First-principles data

- YAg2Zn2 [I4/mmm], +2.4% biaxial strain in the (110) plane: WC electronic density of states near the Fermi level (within about 0.2 eV) 0.536 states/eV per atom, E_strain 11.69 meV/atom, mean in-plane normal stress in the tension-positive convention 4.051 GPa
- ordered W0.5Mo0.5Al [Pm], on the lattice of WMoNi2: HSEsol electronic density of states near the Fermi level (within about 0.2 eV) 0.349 states/eV per atom
- ZrVNbN3 [P3m1], on the lattice of ZrTiNbN3: HSE12s (remark: doubtful: the cell isn't fully relaxed) electronic density of states near the Fermi level (within about 0.2 eV) 0.365 states/eV per atom
- Sn5GeSi3C [Cm], at 0.5 GPa: r2SCAN electronic density of states near the Fermi level (within about 0.2 eV) 0.048 states/eV per atom
- Sc2PdAg [P4/mmm]: BEEF-vdW electronic density of states near the Fermi level (within about 0.2 eV) 0.920 states/eV per atom, mean Fermi speed 4.185 10⁵ m/s
- hexagonal Co3N, +1.5% uniaxial strain along [0001], other dimensions held: LDA electronic density of states near the Fermi level (within about 0.2 eV) 1.337 states/eV per atom, DOS spin polarization near EF -41.06 %, maximum local spin moment 0.800 μ_B
- orthorhombic NiGe [Pnma]: SOGGA11 electronic density of states near the Fermi level (within about 0.2 eV) 0.377 states/eV per atom
- W3Ru [Pm-3n]: WC electronic density of states near the Fermi level (within about 0.2 eV) 1.056 states/eV per atom
- Lu3AlC [Pm-3m], on the lattice of Y3AlC: PBEsol+SOC electronic density of states near the Fermi level (within about 0.2 eV) 0.199 states/eV per atom
- TiTaRe2Mo4 [R-3m]: WC electronic density of states near the Fermi level (within about 0.2 eV) 0.441 states/eV per atom
- TiIr [Pm-3m]: r2SCAN+rVV10 electronic density of states near the Fermi level (within about 0.2 eV) 1.643 states/eV per atom, total energy with respect to the Cmmm structure 127.3 meV/atom
- TaCu3Zn2 [P4/mmm]: HSE06 electronic density of states near the Fermi level (within about 0.2 eV) 0.317 states/eV per atom
- NiSi [C2/m]: PBEsol electronic density of states near the Fermi level (within about 0.2 eV) 0.401 states/eV per atom, mean Fermi speed 7.679 10⁵ m/s, polarization-averaged intraband plasma energy 7.343 eV, orientation-averaged ρλ product 7.416 10⁻¹⁶ Ω m² [expt.: NiSi (Pnma): plasma energy = 3.8 eV (Drude fit to optical constants)]
- Sr2PdZn [R3m]: r2SCAN electronic density of states near the Fermi level (within about 0.2 eV) 0.574 states/eV per atom, mean Fermi speed 5.355 10⁵ m/s
- CV2 [P-3m1], +3% uniaxial strain along [0001], other dimensions held: LDA electronic density of states near the Fermi level (within about 0.2 eV) 0.549 states/eV per atom, mean Fermi speed 1.993 10⁵ m/s
- Zr3C2N [P-3m1]: HSEsol+SOC electronic density of states near the Fermi level (within about 0.2 eV) 0.138 states/eV per atom